DFT results

compound & symmetry & system & theory & remark & result & lab value \\
\hline
orthorhombic OPb & P2$_{1}$2$_{1}$2$_{1}$, No. 19 & - & r2SCAN & - & cell volume per atom 19.8 Å3/atom & OPb (P4/nmm): volume 19.84 Å³/atom (diffraction) \\
Hf4ZrCu & P4/mmm & (110) surface, 8.8 Å film & PBEsol & - & surface energy γ 1.84 J/m2 & - \\
tetragonal Au$_{8}$Ir & I4/mmm, No. 139 & - & PBEsol & - & C$_{33}$ 208.6 GPa; C$_{44}$ 39.70 GPa; polycrystalline Poisson's ratio ν (Hill average) 0.436 & - \\
spodumene (AlLiO$_{6}$Si$_{2}$) & - & (001) surface, 4.9 Å thick film & r2SCAN+D3(BJ) & - & electron affinity (EA) 2.99 eV & - \\
orthorhombic GeMn$_{6}$V$_{5}$ & Cmmm, No. 65 & - & PET-OMat-S (machine-learned potential) & - & bulk modulus B$_{0}$ 198 GPa & - \\
(001) orthorhombic NbNiSi surface & Pnma, No. 62 & 10.5 Å thick film & BEEF-vdW & - & electronic density of states near the Fermi level (within about 0.2 eV) 0.803 states/eV per atom & - \\
(11$\bar{2}$0) rhombohedral La$_{3}$P$_{2}$ surface & R$\bar{3}$m, No. 166 & 6.2 Å thick film & r2SCAN & - & surface energy γ 1.00 J/m2 & - \\
Ir5CoAl4 & - & (110) film, about 8 Å thick, with Rh for the outermost Co & PBEsol+DMFT & - & largest lasting magnetic moment of any d shell in the paramagnetic regime 1.286 μ_B; largest instantaneous d-shell magnetic moment 1.785 μ_B; quasiparticle mass renormalization 1.579 & - \\
tetragonal Ge$_{5}$SY$_{8}$ & I$\bar{4}$, No. 82 & point defect Al$_{\mathrm{Ge}}$ (site 2 of 2), 1 in every 10 substituted & r2SCAN & doubtful: the cells may differ in a second way, such as a distortion that only some of them made, so their differences needn't come from the stated change & electronic density of states near the Fermi level (within about 0.4 eV) 0.630 states/eV per atom & - \\
cubic Cr$_{2}$Te$_{4}$Zn & Fd$\bar{3}$m, No. 227 & neutral point defect V$_{\mathrm{Cr}}$, 28-atom cell, chemical potentials of the pure elements & r2SCAN & - & E$_{f}$ 2.68 eV & - \\
(100) tetragonal double perovskite AgAuCl$_{6}$Cs$_{2}$ surface & - & 3.6 Å thick film & HSE06 & - & calculated minimum vertical band gap 2.544 eV & - \\
Ca2RhGeSn (010) & #12 & film 8.8 angstroms in thickness & PBEsol & - & work function φ 3.42 eV & - \\
orthorhombic LaLi$_{2}$O$_{4}$Sb & Imma, No. 74 & - & HSE06 & - & effective mass of electrons 0.28 m₀ & - \\
(100) orthorhombic BiLuO$_{3}$ surface & Pnma, No. 62 & 6.1 Å thick film & PBEsol & - & calculated band-gap energy 2.54 eV & - \\
(100) tetragonal InNp$_{2}$Pd$_{2}$ surface & P4/mbm, No. 127 & 3.8 Å thick film & r2SCAN & not the ground state & DOS spin polarization near E$_{F}$ 38.08 %; max. atomic spin moment m$_{s}$ 4.110 μ_B & - \\
(100) orthorhombic INZn$_{2}$ surface & Pnma, No. 62 & 9.5 Å thick film & HISS & - & electron affinity (EA) 3.95 eV & - \\